First-principles data

Zn2InF8 [P-1, triclinic] was studied in r²SCAN+rVV10, where its other spins edge below the valence band top equals 0.34 eV and its other spins edge above the conduction band bottom equals 4.73 eV. Within DFT-r2SCAN, Sc3Te2Se [C2/m] is found to have a field gradient Vzz (Se) of -1.52 ×10²¹ V/m² and a field gradient's asymmetry (Se) of 0.14. RbNaPuS3 [P21/m, monoclinic] was studied in r²SCAN+rVV10, where its electron density of states mass equals 11 m_e, its effective density of conduction states at 300 K equals 9.1e+20 per cm³, its distance to the next conduction band of its spin equals 0.00 eV, its distance to the conduction bottom of the other spin equals 1.29 eV, its hole mass equals 1.0 m_e and its hole density of states mass equals 1.4 m_e. Within DFT-HSE06, Pd3GaAs [Pmc21, orthorhombic] is found to have a calculated band gap of 0.0 eV. Fe4Ni2GeSi [P-4m2, tetragonal] was studied in DFT-r2SCAN, where its formation energy equals -0.2 eV/atom. Mg5Pt4Ge [P4/mmm, tetragonal] was studied in DFT-r2SCAN, where its volume equals 16 Å³/atom. Ba2RhN2 [I4/mmm] was studied in DFT-r2SCAN, where its reflectance (450 nm) equals 33 %, its reflectance (550 nm) equals 33 %, its reflectance (633 nm) equals 29 % and its reflectance (650 nm) equals 29 %. V3Al2N [P4132, cubic] was studied in DFT-r2SCAN, where its formation energy equals -0.7 eV/atom. C13H18N4S [P-1, triclinic] was studied in r²SCAN+rVV10, where its energy above hull equals 190 meV/atom, its cohesive energy equals 4.61 eV/atom and its density equals 1.34 g/cm³. Fe2PdPt4Cu [P4mm] was studied in r²SCAN + spin-orbit coupling, where its magnetic anisotropy constant equals 4.84 MJ/m³, its magnetic anisotropy energy equals 1.7 meV per magnetic atom, its magnetic anisotropy field equals 15 T, its magnetic hardness parameter equals 3.07, its bound on the energy product equals 128 kJ/m³ and its spin magnetisation equals 0.80 T. Within DFT-r2SCAN, ZrNiCu4 [F-43m, cubic] is found to have a volume of 13 Å³/atom. CsNiIrF6 [Imma, orthorhombic] was studied in DFT-HSE06, where its calculated band gap equals 3.8 eV. Ba3DyRu2O9 [P63/mmc, hexagonal] was studied in DFT-r2SCAN, where its electron density of states mass equals 14 m_e, its effective density of conduction states at 300 K equals 1.3e+21 per cm³, its distance to the next conduction band of its spin equals 0.00 eV, its hole mass equals 4.6 m_e, its hole density of states mass equals 6.2 m_e and its effective density of valence states at 300 K equals 3.9e+20 per cm³. SrLa3Cu2O8 [Amm2] was studied in DFT-r2SCAN, where its volume equals 13 Å³/atom. Within DFT-r2SCAN, Hf3Ti3GeSi2 [P-62m, hexagonal] is found to have a nearest neighbours (Ti–Ge) of 2.55 Å, a nearest neighbours (Ti–Si) of 2.66 Å and a nearest neighbours (Hf–Si) of 2.80 Å. Within r²SCAN+rVV10, KNaCd2Br6 [R3, rhombohedral] is found to have an electrons per atom (filled shells, K 3p) of 6.0, a band centre from the valence band top (filled shells, K 3p) of -11.66 eV, an electrons per atom (filled shells, Cd 4d) of 10, a band centre from the valence band top (filled shells, Cd 4d) of -7.06 eV, an electrons per atom (filled shells, Br 4p) of 5.7 and a band centre from the valence band top (filled shells, Br 4p) of -1.12 eV. Within DFT-r2SCAN, KCu6P2 [P4/mmm, tetragonal] is found to have a states at the Fermi level of 0.33 per eV per atom. Within r²SCAN+rVV10, CuInHfTe3 [Cmcm, orthorhombic] is found to have a calculated band gap of 0.2 eV. Within DFT-r2SCAN, AcBeBrF4 [C2/m] is found to have a r2SCAN gap without the coupling of 4.64 eV. Lu2V2O7 [P1] was studied in r²SCAN+U, where its magnetisation equals 0.15 T. In experiments on Lu2V2O7 (Fd-3m), the net moment is 0.176 μB/atom (at 5 K, by magnetisation measurements, on a polycrystal). Mg3HgPo4 [P-43m, cubic] was studied in r²SCAN+rVV10, where its formation energy equals -0.5 eV/atom. CaCoIr [Imma, orthorhombic] was studied in DFT-r2SCAN, where its resistivity times mean free path along worst axis equals 18.4 ×10⁻¹⁶ Ω m². Yb3Cu2O4Br2 [I4/mmm, tetragonal] was studied in r²SCAN+rVV10, where its states at Fermi level with spin-orbit coupling equals 1.50 per eV per atom. CuTaO3F [P-1] was studied in DFT-r2SCAN, where its volume equals 12 Å³/atom.